Computed values

Measurements on unstrained GaZn2AgSe4 (I-42m) find a = 5.724, c = 11.337 Å (polycrystal, powder X-ray diffraction). With HSE06, we obtain for GaZn2AgSe4 (I-42m) (under uniaxial strain of +2.4% in the [110] direction) a lattice parameter a of 5.923 angstrom, a c-axis lattice parameter of 11.09 angstrom, a calculated density of 5.331 g/cm³, a ⟨d_NN⟩ of 2.465 angstrom, a shortest bond length from Zn to its first coordination sphere of 2.483 angstrom and a maximum first-shell Zn–neighbour separation r_max of 2.501 angstrom.

With HSE06+D3, we obtain for BSeCl (Amm2) a lattice parameter a of 3.202 angstrom, a lattice parameter b of 7.584 angstrom, a c-axis lattice parameter of 6.510 angstrom, a calculated density of 2.631 g/cm³, a ⟨d_NN⟩ of 1.799 angstrom and an average distance from Cl to the nearest atom of 1.718 angstrom.

Measurements on SiO2 (phase not stated) find a density of 2.66 g/cm³ (298 K). With PBEsol, we obtain for silicon(IV) oxide (SiO2) (P21) a lattice parameter a of 4.995 angstrom, a lattice parameter b of 8.334 angstrom, a c-axis lattice parameter of 5.073 angstrom, a calculated density of 2.170 g/cm³, a ⟨d_NN⟩ of 1.614 angstrom and a ∠(a, c) of the conventional cell of 119.4 °.

Calculations on La3LuO6 (P3m1) (at 20 GPa) with HSE06 yield a lattice parameter a of 3.761 angstrom, a c-axis lattice parameter of 11.12 angstrom, a calculated density of 8.383 g/cm³, a ⟨d_NN⟩ of 2.280 angstrom, a shortest bond length from Lu to its first coordination sphere of 2.097 angstrom and a maximum first-shell Lu–neighbour separation r_max of 2.210 angstrom.